optB86b-vdW predicts that the (010) Mg₂SnS₃ surface [Immm] (8.2 Å film) has an electron affinity of 3.47 eV. PBEsol predicts that the (101̄0) LiGaS₂ surface [P3̄m1] (18.3 Å film) has an electron affinity of 4.98 eV. PBE predicts that the (100) surface of beta-Ga2O3 [C2/m] (11.9 Å film) has an electron affinity of 4.73 eV. In experiments on it, the electron affinity is 4 eV (single crystal, (100) face, photoemission spectroscopy). PBE+D3(BJ) gives an ultrathin sheet of WSTe [R3m] (1 layer) (remark: doubtful) an electron affinity of 3.01 eV. r2SCAN+D3(BJ) predicts that an ultrathin sheet of δ-GaSe [P6₃mc] (1 layer) has an electron affinity of 3.50 eV. Experiment gives GaSe (phase not stated) an electron affinity of 3.35 eV. HSE06@PBE predicts that the (0001) hexagonal Na₃Sb surface (9.5 Å film) has an electron affinity of 2.04 eV. As measured, Na3Sb (P63/mmc) has an electron affinity of 2.1 eV. HSE06 predicts that the (010) SnGe₃Te₄ surface [Cm] (8.4 Å film) has an electron affinity of 3.92 eV. PBEsol predicts that the (010) CSi₂N₄ surface [P2₁/m] (4.1 Å film) has an electron affinity of 4.84 eV. r2SCAN gives a sheet of Sn3H (with F for the outermost H) (remark: doubtful: the k-points may have missed a band edge, or a crossing of bands) an electron affinity of 7.01 eV. LDA gives the (110) rock-salt CaTe surface (8.9 Å film) an electron affinity of 3.16 eV. Experimentally, CaTe (Fm-3m) has an electron affinity of 3.53 eV (temperature dependence of conductivity and thermionic emission). PBE+D3(BJ) gives a (001) slab of ferruccite (NaBF₄) (10.4 Å film) an electron affinity of 1.32 eV. PBE predicts that the (112̄0) Pb₂SSe surface [R3̄m] (8.6 Å film) has an electron affinity of 3.43 eV.